compound & symmetry & system & method & remark & result & measured \\
\hline
CuPt-ordered Ga2PAs & #160 & - & PET-MAD-S 1.6 (machine-learned potential) & without LO-TO splitting & top optical phonon 342 cm-1 & - \\
orthorhombic InAlPAs & #25 & - & r²SCAN+D3(BJ) & - & volume 23.8 Å³/atom & - \\
monoclinic Mg4CdHgAs4 & #6 & - & vdW-DF-cx & - & calculated smallest direct gap 0.220 eV & - \\
hexagonal Ge3Si3N8 & #174 & (0001)-plane biaxial strain: -2% & GGA-PBEsol & - & strain normal to the (0001) plane 0.942 % & - \\
Ga2NAs & P3m1 & on the lattice of Ga2NP & optB88-vdW & - & density of states within about 0.2 eV of the Fermi level 0.129 states/eV per atom & - \\
Co2NiGaN & P4/mmm & - & PET-OMat-S (machine-learned potential) & - & bulk modulus 196 GPa & - \\
orthorhombic TiMo & #65 & [100]–[010] shear strain: +3.6% & GGA-PBEsol & without LO-TO splitting & top optical phonon 238 cm-1 & - \\
Ti3Mo2Cu5 & P3m1 & at 15 GPa & r²SCAN & - & lattice constant a 2.623 Å; lattice constant c 21.85 Å; density 8.332 g/cm³; mean distance to the nearest neighbour 2.554 Å; shortest distance from Cu to its first shell of neighbours 2.443 Å; longest distance from Cu to its first shell of neighbours 2.661 Å & - \\
trigonal GaAlNAs & #156 & +4.5% strain applied along the [1-100] axis & LDA & - & density of states within about 0.2 eV of the Fermi level 0.122 states/eV per atom & - \\
orthorhombic RbAlO2 & #33 & (001)-plane biaxial strain: -3% & SevenNet-l3i5+D3(BJ) (machine-learned potential) & - & volume 15.3 Å³/atom & unstrained RbAlO2 (Fd-3m): volume 15.47 Å³/atom (diffraction) \\
cubic Hg3PO4Br & #198 & - & SevenNet-0+D3(BJ) (machine-learned potential) & - & shear modulus (Hill average) 5.70 GPa; Young's modulus (Hill average) 16.26 GPa; elastic constant C11 40.42 GPa; elastic constant C12 34.18 GPa; elastic constant C44 8.54 GPa; Poisson's ratio (Hill average) 0.425 & - \\
monoclinic GaAl2P2As & #8 & - & GFN1-xTB (tight binding) & - & lowest optical phonon at the zone centre (negative if imaginary) 52.32 cm⁻¹ & - \\
Sn3CGe2 & Cm & - & PET-MAD-S 1.6 (machine-learned potential) & - & energy of formation 0.42 eV/atom & - \\
rhombohedral BaGeF6 & #166 & biaxially strained by +2.4% in the (0001) plane, cell otherwise fixed & GGA-PBE & - & calculated smallest direct gap 5.459 eV & - \\
rhombohedral Ge2Si3C3Sn2 & #160 & - & rev-vdW-DF2 & - & calculated band gap 0.00 eV & - \\
ZnGeS2 & P4mm & - & optB88-vdW & - & lowest optical phonon at the zone centre (negative if imaginary) -75.48 cm⁻¹ & - \\